We ran MACE-MPA-0 (machine-learned potential) on the (100) surface of SrYCoO4 (I4mm) (5.5 Å film) and found that its γ_surf is 1.04 J/m².

We ran MACE-MPA-0 (machine-learned potential) on B₂Nb₂SO₇ (Cm, monoclinic) and found that its formation energy from the elements is -2.25 eV atom⁻¹.

We ran revPBE on the L12 Ni₃Fe (111) surface (4.1 Å film) and found that its net spin moment is 1.18 μB per atom.

When W₂MoSi₆ (Immm, orthorhombic) is calculated with SevenNet-0 (machine-learned potential), the V/N is 13.7 Å³/atom.

We ran PET-OMAD-S (machine-learned potential) on NbAsP (C2/m) and found that its formation energy from the elements is -0.67 eV atom⁻¹.

When the CuZn (11-20) surface (R-3m, rhombohedral) (7.9 Å film) is calculated with DFT-PBEsol, the γ_surf is 1.50 J/m².

When TiZrCN (P4/mmm, tetragonal) is calculated with SevenNet-0 (machine-learned potential), the lowest zone-centre optic mode frequency (negative when imaginary) is 165.2 1/cm.

When the Zr₂N (001) surface (P4₂/mnm, tetragonal) (8.2 Å film) is calculated with PET-MAD-S 1.6 (machine-learned potential), the γ_surf is 2.35 J/m².

When RuS2 (Pnnm) is calculated with DFT-PBEsol, the V/N is 15.0 Å³/atom. Experiment gives RuS2 (Pa-3) a volume of 14.72 Å³/atom (diffraction).

We ran DFT (LDA) on a (110)-oriented surface of HfSiO₄ (hafnium(IV) silicate) (F-43m, cubic) (11.7 Å film) and found that its theoretical direct gap Eg,dir is 0.820 eV.

When a (101)-oriented surface of CuO (copper monoxide) (P4₂/mmc, tetragonal) (7.6 Å film) is calculated with r2SCAN+D3(BJ), the D(E) averaged from about 0.2 eV below to about 0.2 eV above EF is 0.677 states/eV per atom.

We ran LDA+SOC on a film, in (110) orientation, of ScRu (about 9 Å thick, with Ti for the outermost Sc) and found that its D(E) averaged from about 0.2 eV below to about 0.2 eV above EF is 0.885 states/eV per atom.